Simulation summary

r2SCAN gives PbZrO₃ (Cmcm, orthorhombic) a maximum distance from Pb to its first-shell neighbors of 2.703 Å.

PBE gives ordered Ge₀.₃₇₅Si₀.₆₂₅ (P3m1, trigonal) ((0001)-plane biaxial strain: -2%) an atomic volume of 20.9 Å3/atom.

PBEsol gives InGa₂N₂Sb (Imm2, orthorhombic) ((001)-plane biaxial strain: +2%) (remark: doubtful) an energy relative to the unstrained structure of 5.832 meV atom⁻¹.

PET-OMat-S (machine-learned potential) predicts that Mo₂Ni₃Ag₃ (Pm, monoclinic) has an atomic volume of 14.6 Å3/atom.

PET-OMat-S (machine-learned potential) predicts that zinc-blende AlP (F-43m) (remark: without LO-TO splitting) has a maximum zone-center phonon frequency (no LO-TO splitting) of 427 cm⁻¹. As measured, it has a zone-centre TO phonon of 440 cm⁻¹ (300 K).

PBE gives AgPdSi₂ (Cmcm, orthorhombic) a mass density of 6.780 g/cm³, a mean nearest-neighbour (NN) spacing of 2.533 Å, a unit cell dimension a of 3.727 Å, a length of lattice vector b of 19.26 Å, a lattice constant c of 3.691 Å and an average of the 10 shortest interatomic distances from the Ag site of 2.955 Å.

r2SCAN predicts that KFeGe₃O₈ (P-1, triclinic) has a net spin moment of 0.00 μB per atom.

PBE+D3(BJ) predicts that Mo2S2SeTe (P3m1) has a unit cell dimension a of 3.258 Å, a lattice constant c of 12.61 Å, a mass density of 6.625 g/cm³ and a mean nearest-neighbour (NN) spacing of 2.499 Å.

LDA gives ordered Ge₀.₂₅Si₀.₇₅ (Pmn2₁, orthorhombic) ((001)-plane biaxial strain: -1.5%) a lowest zone-centre optic mode frequency (negative when imaginary) of 96.77 cm⁻¹.

PBEsol+D3(BJ) predicts that LiH (Fm-3m, cubic) (uniaxial [111] strain of +1.6%) (remark: without LO-TO splitting) has a maximum zone-center phonon frequency (no LO-TO splitting) of 687 cm⁻¹. Measurements on unstrained LiH (Fm-3m) find a highest zone-centre phonon of 590.4 cm⁻¹ (zone-centre TO phonon).

PBE gives AlAsO₄ (I-4, tetragonal) ((001)-plane biaxial strain: -0.8%) a m_e* of 0.64 m_e.

PBE+D3 gives PbCaO2 (Pmma) a computed smallest direct gap of 1.539 eV.

r2SCAN+D4 predicts that wurtzite InP (P6₃mc, hexagonal) has a computed E_g of 1.17 eV. Experiment gives InP (P63mc) a band gap of 1.42 eV (nanostructure, 300 K, photoluminescence).

PET-OMat-S (machine-learned potential) gives IrRhNiAl₃ (P4mm, tetragonal) an atomic volume of 13.1 Å3/atom.

PET-MAD-S 1.6 (machine-learned potential) predicts that InGaAl₃As₅ (R3m, rhombohedral) ((0001)-plane biaxial strain: +1.5%) has an atomic volume of 24.5 Å3/atom.

LDA predicts that PbSnTi2O6 (P4/mmm) has an orientationally averaged effective hole mass (harmonic average) of 0.353 m_e.

r2SCAN predicts that an ultrathin sheet of W₂MoS₆ has an orientationally averaged effective hole mass (harmonic average) of 0.456 m_e.

PBEsol gives PbSb (P-6m2, hexagonal) an atomic volume of 28.1 Å3/atom.

PBEsol gives Pb₂BiTaO₆ (Amm2, orthorhombic) ((001)-plane biaxial strain: -1%) an atomic volume of 16.6 Å3/atom.

r2SCAN gives ilmenite-type LiNbO3 (R-3) a ΔE_f of -2.83 eV atom⁻¹. When LiNbO3 (hexagonal, R3c) is measured, the formation enthalpy is -1365.2 kJ/mol (298 K).

r2SCAN predicts that CdO (Fm-3m) has an atomic volume of 13.2 Å3/atom. Measurements on CdO (Fm-3m) find a volume of 12.95 Å³/atom (diffraction).

PET-OMat-S (machine-learned potential) gives CdHgSTe (P3m1, trigonal) ((0001)-plane biaxial strain: -1%) (remark: without LO-TO splitting) a maximum zone-center phonon frequency (no LO-TO splitting) of 243 cm⁻¹.

PBE+U predicts that Ba₂CuO₂Br (R-3m, rhombohedral) has a computed E_g of 2.76 eV.

LDA predicts that Ga₂GeSiO₇ (Cm, monoclinic) has a ΔE_f of -2.29 eV atom⁻¹.

GW (G₀W₀@PBE) predicts that cubic BaTiO3 (Pm-3m) (started as Pmmm) has a computed smallest direct gap of 3.161 eV. Measurements on it find a band gap of 3.41 eV (thermal gap from high-temperature equilibrium conductivity (above 600 C), conductivity minimum vs PO2).

PBE+D3(BJ) gives MoSTe (R3m) (-1.5% biaxial strain in the (0001) plane) a strain perpendicular to the (0001) plane of 0.972 %.

PBE predicts that YScAlN3 (Pm) has a ΔE_f of -1.43 eV atom⁻¹.

PBE gives ordered AlP₀.₅As₀.₅ (R3m, rhombohedral) a lowest zone-centre optic mode frequency (negative when imaginary) of 64.17 cm⁻¹, an average high-frequency dielectric constant of 8.760, a long-wavelength refractive index n_∞ averaged over polarisation directions of 2.960 and a birefringence Δn (n_e − n_o) of -0.002.

r2SCAN predicts that LiLaTi2O6 (I-42m) (at 3 GPa) has a unit cell dimension a of 5.359 Å, a lattice constant c of 7.742 Å, a mass density of 5.042 g/cm³, a mean nearest-neighbour (NN) spacing of 2.037 Å, a distance from lanthanum to the closest atom in its first coordination shell of 2.473 Å and a maximum distance from La to its first-shell neighbors of 2.680 Å.

PBE gives BaSrHf₂O₆ (Fm-3m, cubic) a computed E_g of 3.70 eV.

PBEsol gives L12 AuCu₃ (Pm-3m, cubic) an atomic volume of 12.8 Å3/atom. Measurements on AuCu3 (Pm-3m) find a volume of 13.08 Å³/atom (diffraction).

PBEsol gives cuprite Cu₂O (remark: doubtful) an elastic constant C11 of 140.0 GPa, an elastic constant C12 of 125.1 GPa, a Poisson's ratio (Voigt–Reuss–Hill average) of 0.479, a longitudinal sound velocity v_l (polycrystalline) of 4.683 km/s, a transverse sound velocity v_t of the polycrystalline aggregate of 0.945 km/s and an elastic Debye temperature θ_D of 138.0 K. Experiment gives Cu2O (Pn-3m) a C11 of 126.1 GPa (cuprite, 293 K), a C12 of 100.3 GPa (pulse-echo), a Poisson's ratio of 0.455 (Cu2O type, Hill average from single-crystal elastic constants, ultrasonic pulse), a longitudinal speed of sound of 4.5 km/s (single crystal) and a Debye temperature of 185 K (cuprite, low-temperature limit).